Computed values

rhombohedral sodium niobium oxide (NaNbO<sub>3</sub>) in R3m, (0001) in-plane biaxial strain of +2.4%
functional: GGA-PBE
cell volume per atom: 13.2 Å³/atom
experiment: unstrained NaNbO3 (Pbcm): volume 11.88 Å³/atom (diffraction)